Calculations on Mg₄SnS₄Te in No. 160 with r²SCAN yield a frequency of the lowest Γ-point optical mode (negative values denote imaginary frequencies) of 56.78 cm⁻¹.
Calculations on Ba2LaNbO6 in C2/m with r²SCAN yield an atomic volume of 16.2 Å³ per atom. Experimentally, Ba2LaNbO6 (C2/m) has a volume of 15.61 Å³/atom (300 K, diffraction).
Calculations on ZnTiGa₂ in No. 123 (lattice parameters set to MgTiGa₂ values) with r²SCAN yield a N(E) within ~0.2 eV of EF of 0.298 states/eV per atom and a Fermi velocity averaged over the Fermi surface of 6.749 10⁵ m/s.
With PBEsol, we obtain for Pt₃Au₂Cu in No. 164 (-1.5% strain along [11̄00], no Poisson relaxation) a N(E) within ~0.2 eV of EF of 0.529 states/eV per atom, an elastic strain energy of 3.991 meV atom⁻¹ and a σ (uniaxial, tension positive) of -5.872 GPa.
Calculations on CsLiZnO₂ in No. 119 with r²SCAN+D3(BJ)-ATM yield a relative permittivity εr (electronic contribution, averaged over directions) of 3.594, a directionally averaged long-wavelength refractive index of 1.896 and a birefringence Δn (ne − no) of -0.037.
With vdW-DF-C09, we obtain for Pb₂HgSnTe₄ in No. 160 a computed Eg of 0.00 eV.
With PBEsol, we obtain for Hf2TaIn in P4/mmm a formation energy per atom of -0.12 eV/atom.
With WC, we obtain for YZnGa in P63mc (at 4 GPa) a N(E) within ~0.2 eV of EF of 0.169 states/eV per atom.
Calculations on Hg₃SSe₂ in No. 156 with LDA yield an atomic volume of 27.0 Å³ per atom.
With PBEsol, we obtain for LiCa₂AlO₄ in No. 121 (remark: doubtful) a harmonic mean of the directional hole effective masses of 6.053 m0.
With HSE06, we obtain for Hg₇S₅Se₂ in No. 160 a computed Eg of 0.00 eV.
Calculations on PdNi₂Al₃ in No. 123 with rev-vdW-DF2 yield an atomic volume of 12.7 Å³ per atom.
Calculations on BaSrZn2SiAl in P3m1 with PET-MAD-S 1.6 (machine-learned potential) yield an elastic stiffness c44 of 28.95 GPa, a Poisson's ratio (Voigt–Reuss–Hill average) of 0.264, a longitudinal sound velocity vl (polycrystalline) of 4.174 km s⁻¹, an aggregate shear-wave velocity VS of 2.362 km s⁻¹ and a Debye temperature (elastic) of 262.3 K.
Calculations on MnS2 in R-3m with PBEsol+DMFT yield a maximum long-time d-shell magnetic moment in the paramagnetic phase of 3.148 μ_B and a largest instantaneous d-shell moment m_inst of 3.383 μ_B.
With HSE06, we obtain for Si₆CSn₄Ge in No. 1 an atomic volume of 22.3 Å³ per atom.
With HSE06, we obtain for CsZnAs in No. 194 an atomic volume of 31.3 Å³ per atom.